Computed values

r²SCAN predicts that a neutral H interstitial in RhAsP in P1 (36-atom cell, from the pure elements) has a formation energy of 1.14 eV.

r²SCAN predicts that a (100)-oriented surface of tetragonal CdGeNa2O4 in I-4 (7.7 Å film) has a specific surface energy of 1.03 J/m^2.

TPSS gives Ca at the Sr position in rhombohedral AtBaBiSr in R3m (1 in 7) a computed largest energy gap near the Fermi level of 0.977 eV and a computed energy separation between the highest filled and lowest empty states of 0.977 eV.

r2SCAN+D3(BJ)-ATM+SOC gives 1T-PdTe2 a density of electronic states g(E) within roughly 0.4 eV on either side of the Fermi level of 0.446 states/eV per atom.

optB88-vdW gives rhombohedral Lu2O3 in R-3c a computed largest energy gap near the Fermi level of 4.138 eV and a computed energy separation between the highest filled and lowest empty states of 4.138 eV. When Lu2O3 (Ia-3) is measured, the band gap is 5.5 eV (optical edge).

r²SCAN gives a neutral Hf vacancy (site 1 of 2) in orthorhombic ordered Hf0.75Zr0.25Ru in Pmmm (32-atom cell) a mean outward displacement of first-shell atoms from the defect site of 0.065 Å and a maximum host-atom displacement of 0.137 Å.

TM gives a (10-10)-oriented surface of trigonal Po3Ra2Sr in P-3m1 (13.1 Å film) (remark: doubtful: it includes the strain energy of another functional's geometry) a specific surface energy of 0.70 J/m^2.

MS1 predicts that the (001) surface of Sc2InN in Cmcm (6.7 Å film) has a computed energy gap of 0.00 eV.

r2SCAN+rVV10 predicts that Co at the Ti position (site 3 of 3) in monoclinic O8Ti4V in C2/m (1 in 8) has a density of electronic states g(E) within roughly 0.4 eV on either side of the Fermi level of 0.356 states/eV per atom, a near-EF spin polarization of -9.39 %, a cell spin magnetic moment of 4.213 μB and a maximum spin magnetic moment on a single atom of 2.175 μB.

HSE06 gives hexagonal GaInN2Sc4 in P-6m2 (remark: doubtful: it includes the strain energy of another functional's geometry) a formation energy of -1.30 eV/atom.

r²SCAN gives hexagonal ordered Ta0.125Nb0.875N in P-6m2 a crystal density of 9.194 g cm⁻³, a mean nearest-neighbour distance of 2.203 Å, an a of 5.935 Å, a unit cell dimension c of 5.585 Å, an avg. distance from Nb to its 6 NNs of 2.212 Å and an avg. distance from Ta to its 6 NNs of 2.196 Å.

HISS predicts that a (10-10)-oriented surface of hexagonal PtTe2Ti6 in P-62m (18.7 Å film) has a work function of 3.90 eV.

BEEF-vdW predicts that a two-dimensional structure of rhombohedral NbTe8Zr3 in R-3m (2 layers) has a cleavage energy of 0.20 J/m^2.

r²SCAN predicts that cubic Mg2Se4Si in Fd-3m has an atomic volume of 22.1 Å³ per atom.

r2SCAN+D3(BJ) gives Sb at the Se position (next to 3 W) in trigonal MoS2Se2W in P3m1 (25% Sb) an a of 3.217 Å, a unit cell dimension c of 13.02 Å, a mean distance between the dopant and its 3 nearest neighbours of 2.872 Å and a volumetric strain based on volume per atom of 1.700 %.

HSE06 gives a (110)-oriented surface of tetragonal ordered Hf0.5Ti0.5Ag in P4mm (4.7 Å film) a density of electronic states g(E) within roughly 0.2 eV on either side of the Fermi level of 0.811 states/eV per atom.